First-principles data

Compound; Space group; Case; Theory; Remark; Result; observed
Cs2RbKClF3; Pm, no. 6; -; PBEsol; doubtful; orientationally averaged effective hole mass (harmonic average) 2.690 m_0; -
nickel monoaluminide; P213, no. 198; -; LDA; -; volume 11.7 Å³/atom; NiAl (Pm-3m): volume = 11.96 Å³/atom (diffraction)
CdZn4Se5; R3m; -2.25% biaxial strain in the (0001) plane; HSE06; -; volume 23.5 Å³/atom; -
LiSc2NbO6; R3, no. 146; (0001) in-plane biaxial strain of +3%; PBEsol0+SOC; without LO-TO splitting; maximum zone-center phonon frequency (no LO-TO splitting) 735 cm⁻¹; -
Ga5PAs4; I-4m2, no. 119; (001) in-plane biaxial strain of +0.8%; DD-RSH-CAM; -; calculated E_gap 1.44 eV; unstrained GaP0.2As0.8 (alloy, F-43m): band gap = 1.65 eV (300 K, direct, electroreflectance)
RuNiGaAl; Pmmm, no. 47; -; BEEF-vdW; -; enthalpy of formation -0.56 eV/atom; -
TaZn3; P-6m2, no. 187; -; MS2; -; volume 15.1 Å³/atom; -
Zr2VC3; P4/mmm, no. 123; lattice parameters set to Ta2VC3 values; PBEsol+DMFT; -; "maximum long-time d-shell magnetic moment in the paramagnetic phase 0.147 μ_B; max. instantaneous d moment 1.732 μ_B; mass enhancement factor 1.123"; -
Hf2SiO; P63/mmc, no. 194; (0001) in-plane biaxial strain of +0.5%; r²SCAN; -; "density of states within about 0.2 eV of the Fermi energy 0.269 states/eV per atom; strain energy Es 0.549 meV/atom; direction-averaged in-plane stress σip (positive for tension) 1.210 GPa"; -
Mg2PdGa3; Pmm2, no. 25; -; PET-OMat-S (machine-learned potential); -; enthalpy of formation -0.34 eV/atom; -
Ga2AlNAs2; P3m1, no. 156; -; HSE06; -; calculated E_gap 0.00 eV; -
YInCO; P63mc, no. 186; -; PBEsol; -; enthalpy of formation -1.17 eV/atom; -
In4AsBi3; P-43m; -; PBEsol; without LO-TO splitting; maximum zone-center phonon frequency (no LO-TO splitting) 181 cm⁻¹; -
CsTaN2; I-42d; -; r²SCAN; -; volume 21.4 Å³/atom; -
beta-magnesium silver antimonide; P4/nmm, no. 129; (100) in-plane biaxial strain of +1.5%; SCAN; -; volume 22.3 Å³/atom; unstrained MgAgSb (I-4c2): volume = 22.27 Å³/atom (diffraction)
cesium dichlorobromide; P63/mmc, no. 194; -; PBEsol+D4; -; C44 -0.95 GPa; -